First-principles data

alpha-tellurium dioxide was studied in HSE, where its theoretical bandgap energy equals 4.1 eV. In experiments on it, the band gap is 3.58 eV (powder, 295 K, diffuse reflectance).
CrVO4-type indium vanadate was studied in revPBE, where its theoretical bandgap energy equals 2.9 eV.
Within PBE0, zinc-blende BeSe (F-43m) is found to have a theoretical bandgap energy of 4.2 eV. Experiment gives it a band gap of 4.2 eV.
Sb2O3 (Fd-3m) was studied in r2SCANh, where its theoretical bandgap energy equals 4.3 eV. In the lab, it shows a band gap of 4.2 eV (senarmontite).
Within r2SCANh, Ni3V2O8 (Cmce) is found to have a theoretical bandgap energy of 3.4 eV. Experimentally, Ni3V2O8 (Cmce) has a band gap of 2.29 eV (Kagome staircase, single crystal, 300 K, optical absorption).
Within BLYP, orthorhombic Tm2ZnS4 (Pnma, #62) (remark: 4f levels left out) is found to have a theoretical bandgap energy of 2.5 eV. Measurements on it find a band gap of 3.6 eV (olivine type).
Within r2SCAN0, BaFe2Se3 (Pnma) is found to have a theoretical bandgap energy of 2.2 eV. In experiments on BaFe2Se3 (Pnma), the band gap is 0.25 eV (single crystal, 300 K, optical conductivity onset from reflectivity).
marcasite-type osmium diphosphide (r2SCAN-optimized structure) was studied in HISS, where its theoretical bandgap energy equals 1.7 eV. In the lab, it shows a band gap of 1.2 eV (C18).
Within HSE06+D3, rock-salt strontium oxide (Fm-3m, #225) is found to have a theoretical bandgap energy of 4.8 eV. Experiment gives it a band gap of 5.7 eV.
calcite-type iron borate (after r2SCAN+U structural relaxation) was studied in CAM-B3LYP, where its theoretical bandgap energy equals 6.8 eV.
L21 Ru2TiSn was studied in RPBE, where its theoretical bandgap energy equals 0.0 eV.
Within G0W0 from HSE06, orthorhombic SrPbO3 (Pnma) (on the r2SCAN structure) is found to have a theoretical bandgap energy of 1.8 eV. When SrPbO3 (Pnma) is measured, the band gap is 1.76 eV (optical).
Within CAM-B3LYP, scheelite strontium tungstate (I41/a, #88) (r2SCAN-optimized structure) is found to have a theoretical bandgap energy of 9.3 eV.
orthorhombic PbVO2(SeO3)F (Pbca, #61) was studied in PBE+D3, where its theoretical bandgap energy equals 2.7 eV. When PbVO2(SeO3)F (orthorhombic) is measured, the band gap is 2.69 eV.
antifluorite rubidium monoxide was studied in HSE, where its theoretical bandgap energy equals 2.6 eV.
RbSn2Br5 (I4/mcm) was studied in r2SCAN0, where its theoretical bandgap energy equals 4.0 eV. Measurements on it find an optical gap of 3.08 eV (powder, 295 K, diffuse reflectance).
orthorhombic K4Nb2S11 (Pca21, #29) was studied in optB88-vdW, where its theoretical bandgap energy equals 1.4 eV.
monoclinic Na2CdGe2S6 (Cc, #9) (r2SCAN-optimized structure) was studied in r2SCANh, where its theoretical bandgap energy equals 3.4 eV.
Within r2SCAN+D3, TlAsSe2 (P21/c) is found to have a theoretical bandgap energy of 1.2 eV.
Within HSE, galena (PbS) (Fm-3m) (on the r2SCAN+rVV10 structure) is found to have a theoretical bandgap energy of 0.8 eV. Experiment gives it a band gap of 0.41 eV (direct).
Within r2SCAN0, monoclinic NaSb (P21/c, #14) (structure relaxed with r2SCAN+rVV10) is found to have a theoretical bandgap energy of 1.7 eV. In experiments on NaSb (P21/c), the band gap is 0.8 eV (monoclinic, approximate).
monoclinic Na2Ti3O7 (sodium trititanate) (P21/m, #11) (r2SCAN-optimized structure) was studied in DD-r2SCANH, where its theoretical bandgap energy equals 5.8 eV. Experiment gives it an optical gap of 3.7 eV (pristine, undoped, UV-vis diffuse reflectance).
tetragonal Ca12Al14O33 (C12A7) (I-4, #82) was studied in PBE0, where its theoretical bandgap energy equals 4.0 eV. Experiment gives Ca12Al14O33 (I-43d) a band gap of 7.0 eV (stoichiometric insulating C12A7, approximate).
Within GGA-PBEsol, perovskite samarium chromite (remark: 4f levels left out) is found to have a theoretical bandgap energy of 1.4 eV.